First-principles data

Calculations on Ga<sub>3</sub>N<sub>2</sub>As (P3m1) (under biaxial strain of -1% in the (0001) plane) with DFT-PBEsol yield a volume of 14.5 Å³ per atom. With PBE+D3, we obtain for cubic CsPbF3 (Pm-3m) a theoretical smallest direct gap of 2.855 eV. With DFT-PBE, we obtain for 6H-barium titanate (uniaxially strained by +2% along [0001], zero transverse strain) a mean electron effective mass of 0.74 electron masses. In experiments on BaTiO3 (P4mm), the electron mass is 6.5 m_e (n-type). With PBE+D3(BJ), we obtain for InTe (indium monotelluride) (C2/m) (under biaxial strain of -1.5% in the (001) plane) a lattice constant a of 12.21 Å, a lattice constant b of 4.386 Å, a lattice constant c of 4.852 Å, a density of 6.591 g/cm³, a mean distance to the nearest neighbour of 2.863 Å and a shortest distance from Te to its first shell of neighbours of 2.897 Å. Experimentally, unstrained InTe (I4/mcm) has a density of 6.29 g/cm³ (298 K). With PET-MAD-S 1.6 (machine-learned potential), we obtain for Mo<sub>2</sub>Zr<sub>2</sub>C<sub>3</sub>Si (P6<sub>3</sub>mc) a shear modulus (Hill average) of 113.8 GPa, a Young's modulus (Hill average) of 286.6 GPa, an elastic constant C11 of 337.2 GPa, an elastic constant C12 of 148.9 GPa, an elastic constant C13 of 137.2 GPa and an elastic constant C33 of 275.5 GPa. Calculations on CsBiZr2O6 (P4/mmm) with optB88-vdW (remark: doubtful) yield a hole mass (harmonic mean over directions) of 1.981 m_e. Calculations on Sn<sub>3</sub>ZnO<sub>4</sub> (P4mm) (at 0.5 GPa) with rev-vdW-DF2 yield a volume of 17.3 Å³ per atom. With DFT (r2SCAN), we obtain for AlBNAs (R3m) (at 2 GPa) a volume of 12.6 Å³ per atom. Calculations on rhombohedral gadolinium oxyfluoride with DFT-PBEsol yield a volume of 13.6 Å³ per atom. With LAK, we obtain for Ge<sub>2</sub>Sb<sub>2</sub>Se<sub>5</sub> (Cm) (under biaxial strain of -0.8% in the (010) plane) (remark: doubtful: the gap is so narrow that the bands may be crossed or inverted) a theoretical smallest direct gap of 0.268 eV. Calculations on NbTiN<sub>2</sub> (P4/mmm) (-1.6% [001] uniaxial strain) with MACE-MPA-0 (machine-learned potential) yield a volume of 10.2 Å³ per atom. Calculations on WMoSe2Te2 (P3m1) with hybrid DFT (HSE06) yield a theoretical band gap of 1.02 eV. Calculations on AlInCu<sub>2</sub>Se<sub>4</sub> (P-3m1) with MACE-MPA-0 (machine-learned potential) yield an elastic constant C44 of 1.52 GPa and a Poisson's ratio (Hill average) of 0.407. Calculations on HfTaC2 (R3m) with PET-OMAD-S (machine-learned potential) yield an elastic constant C44 of 54.62 GPa, a Poisson's ratio (Hill average) of 0.356, a longitudinal speed of sound in a polycrystal of 4.984 km/s, a transverse speed of sound in a polycrystal of 2.355 km/s and an elastic Debye temperature of 322.4 K. Calculations on Si<sub>5</sub>CGe<sub>4</sub> (Imm2) ((001) biaxial strain, ε<sub>∥</sub> = +1.5%, ε<sub>⊥</sub> = 0) with DFT-PBEsol yield a mean distance to the nearest neighbour of 2.219 Å, a shortest distance from Si to its first shell of neighbours of 1.921 Å and a longest distance from Si to its first shell of neighbours of 2.401 Å. With HSE06@PBE, we obtain for MoWO6 (P4mm) (+2.25% biaxial strain in the (001) plane, other dimensions held) a theoretical smallest direct gap of 1.756 eV. With DFT (r2SCAN), we obtain for Ti<sub>3</sub>HfN<sub>4</sub> (R-3m) (+2% [0001] uniaxial strain) a volume of 10.2 Å³ per atom. Calculations on ZnSiO<sub>3</sub> (zinc metasilicate) (R32) (+1.2% [0001] uniaxial strain) with rigid-ion Morse (force field) yield a volume of 9.0 Å³ per atom. As measured, unstrained ZnSiO3 (C2/c) has a volume of 11.05 Å³/atom (diffraction). With DFT (r2SCAN), we obtain for a 2D form of PtZrS<sub>2</sub>Se<sub>2</sub> (uniaxial strain of +1.5% parallel to the shortest primitive vector) (remark: doubtful) an ionization potential of 6.15 eV. Calculations on Gd2CuO4 (I4/mmm) with DFT-PBE yield a volume of 13.1 Å³ per atom. As measured, it has a volume of 12.85 Å³/atom (diffraction). With PBE+U, we obtain for Mn<sub>2</sub>TeSe<sub>2</sub>O<sub>8</sub> (C2/c) a lattice constant a of 13.30 Å, a lattice constant b of 5.496 Å, a lattice constant c of 12.14 Å and a β of the conventional cell of 99.20 °. Calculations on IrCoSi<sub>4</sub> (R-3m) with PET-OMat-S (machine-learned potential) yield a shear modulus (Hill average) of 51.93 GPa, a Young's modulus (Hill average) of 140.8 GPa, an elastic constant C11 of 225.2 GPa, an elastic constant C12 of 109.3 GPa, an elastic constant C13 of 139.6 GPa and an elastic constant C33 of 240.2 GPa. Calculations on Ga<sub>2</sub>InPAs<sub>2</sub> (P3m1) with CHGNet 0.3.0 (machine-learned potential) yield a volume of 24.4 Å³ per atom. With PBE+U, we obtain for Co<sub>2</sub>CaNa<sub>2</sub>F<sub>8</sub> (R-3m) a net magnetic moment of 0.46 μB per atom.